NaNi2IO6 in R3, #146 by r2SCAN+U → largest atomic moment 1.70 μB, magnetisation 0.00 T, lead of parallel spins over the best other order -28 meV per magnetic atom
(10-11) ThHg6 surface in R-3, #148 by r²SCAN (remark: perhaps lowered by a distortion) → surface energy 0.50 J/m2
SrV4O10 in P-1, #2 by r2SCAN+DMFT at 600 K with no U on the anions → photon energy at which an insulator's absorption reaches 5 per μm by DMFT 1.1 eV, solar absorptance of a 200 nm film by DMFT 60 %, absorption coefficient at 633 nm by DMFT 7.4 per μm, reflectance at 633 nm by DMFT 15 %
lithium hydroxide in P4/nmm, #129 by r²SCAN → bulk modulus 22 GPa; vs expt.: bulk modulus 11.4 GPa (neutron powder diffraction)
(10-11) ErPdIn surface in P-62m, #189 by r²SCAN → surface energy 1.28 J/m2
(0 1 0) Sr3Pd2As3 surface in Cmcm, #63 by r²SCAN → work function 3.29 eV
Nd2MgGe2 in P4/mbm by r²SCAN → shear modulus 53 GPa, Young's modulus 126 GPa
ScHf in Pmma, #51 by r²SCAN → phonon-limited resistivity at 300 K 71.6 μΩ cm
Fe3NiP2 in P-62m by r²SCAN → volume 11.0 Å³/atom
alpha-zinc pyrovanadate by r2SCAN+D4 → density 4.02 g/cm³, energy above competing phases -9 meV/atom
AgCuZnSiTe4 in I-4, #82 by Boltzmann equation in r2SCAN+rVV10 → share of the lattice thermal conductivity that is tunnelling between modes at 300 K by the Boltzmann equation in r2SCAN 3.01 %, ratio of the best direction's lattice thermal conductivity to the worst's at 300 K by the Boltzmann equation in r2SCAN 1.27, lattice thermal conductivity in its worst direction at 300 K by the Boltzmann equation in r2SCAN 2.34 W/(m K), mean width of the phonons, as a share of their frequency, at 300 K by the Boltzmann equation in r2SCAN 2.00 %, mean lattice thermal conductivity at 300 K by the Boltzmann equation in r2SCAN 2.76 W/(m K)
(C4H4N2)(C2I2) in P-1, #2, (-1 1 1)-oriented surface by r2SCAN+rVV10 → surface energy 0.17 J/m2
Cd2ZnSe2S in Cmc21, #36 by r2SCAN+rVV10 → net moment 0.00 μB/atom
Sc3Mo4 in R-3m, #166 by r²SCAN → energy of formation 0.17 eV/atom
Ca2Zn3S5 in I-4m2, #119 by HSE → energy of formation -1.34 eV/atom
LiLa2RuO6 in P21/c, #14 by r²SCAN → largest atomic moment 1.55 μB, magnetisation 0.00 T, lead of parallel spins over the best other order -18 meV per magnetic atom; vs expt.: ordered moment 2.2 μB (for Ru, give or take 0.2, by neutron diffraction)